| Crystal | Space group | Functional | Computed least direct gap [eV] | experiment |
|---|---|---|---|---|
| cubic ScAgCs2Cl6 | Fm-3m | HSE06 | 4.91 | - |
| BaHgSe2 | Cmc21 | HSE06 | 1.61 | BaHgSe2 (Pmc21): band gap = 1.56 eV (optical diffuse reflectance spectroscopy) |
| orthorhombic GeP2 | Pmc2_1 | r²SCAN | 1.56 | - |
| monoclinic ZrNa2S3 | C2/m | r²SCAN+rVV10 | 2.25 | - |